aluminum (space group Im-3m)
functional: EAM (force field)
mean atomic volume: 17 A^3/atom
lab value: Al (Fm-3m): volume = 16.60 Å³/atom (diffraction)

rock-salt lithium chloride (space group Fm-3m)
functional: GGA-PBEsol
mean atomic volume: 16 A^3/atom
lab value: volume = 17.00 Å³/atom (diffraction)

ordered Si0.5Ge0.5 (space group P3m1)
functional: MACE-MPA-0 (machine-learned potential)
mean atomic volume: 22 A^3/atom

GaS4V (space group Cmmm), at 10 GPa
functional: GGA-PBEsol
mean atomic volume: 17 A^3/atom

CGe2Pb (space group P3m1), at 2 GPa
functional: DFT-LDA
mean atomic volume: 18 A^3/atom

aluminum antimonide (space group F-43m)
functional: TPSS
mean atomic volume: 30 A^3/atom
lab value: volume = 28.86 Å³/atom (diffraction)

Ir2O8RuV (space group Cmm2)
functional: PET-OMat-S (machine-learned potential)
mean atomic volume: 11 A^3/atom

GaInO3 (space group P63/mmc)
functional: PET-MAD-S 1.6 (machine-learned potential)
mean atomic volume: 11 A^3/atom
lab value: volume = 11.42 Å³/atom (diffraction)

perovskite strontium ferrate(IV), ferromagnetic
functional: GGA-PBE
mean atomic volume: 11 A^3/atom

ordered SnS1.5Te0.5 (space group Ima2)
functional: MACE-MPA-0 (machine-learned potential)
mean atomic volume: 27 A^3/atom

ClCsI2Pb (space group Pmmm), at 1 GPa
functional: PET-OMAD-S (machine-learned potential)
mean atomic volume: 40 A^3/atom

BaCoNiO5Sr (space group Pmmm)
functional: DFT-LDA
mean atomic volume: 12 A^3/atom

CdMg3S2Te2 (space group Cmm2)
functional: SevenNet-0 (machine-learned potential)
mean atomic volume: 29 A^3/atom

SnSi7C8 (space group P3m1), +3% uniaxial strain along [11-20]
functional: GGA-PBE
mean atomic volume: 11 A^3/atom

NbRu4Ti (space group F-43m)
functional: MACE-MPA-0 (machine-learned potential)
mean atomic volume: 15 A^3/atom

ordered In0.5Al0.25Ga0.25N (space group Cm)
functional: GFN1-xTB (tight binding)
mean atomic volume: 15 A^3/atom